C4H9NO (P21/c): theory against experiment

Volume
- calculated, r2SCAN+rVV10: 7.92 Å³/atom
- lab: 8.71 Å³/atom (150 K, diffraction)